Simulation summary

We ran HSE06 on Bi2S3 [No. 12] and found that its computed minimum direct band gap is 1.84 eV, its computed E_gap with SO coupling is 1.22 eV and its computed direct band gap with SOC is 1.28 eV. When Bi2S3 (Pnma) is measured, the smallest direct gap is 1.7 eV (electrodeposited film). When Bi2S3 (orthorhombic, Pnma) is measured, the band gap is 1.3 eV.
When Al4Au2Ba3 [No. 12] is calculated with r2SCAN, the cell volume per atom is 28.8 Å3/atom.
When PbPuH2F8 [No. 12] is calculated with r2SCAN, the effective mass of electrons is 43.00 m_0.
We ran HSE06 on Li3Ni3FeO8 [P-1] and found that its largest unsigned sphere-projected magnetic moment among iron sites is 4.02 Bohr magnetons, its largest unsigned sphere-projected magnetic moment among nickel sites is 0.93 Bohr magnetons and its largest unsigned sphere-projected magnetic moment among oxygen sites is 0.21 Bohr magnetons.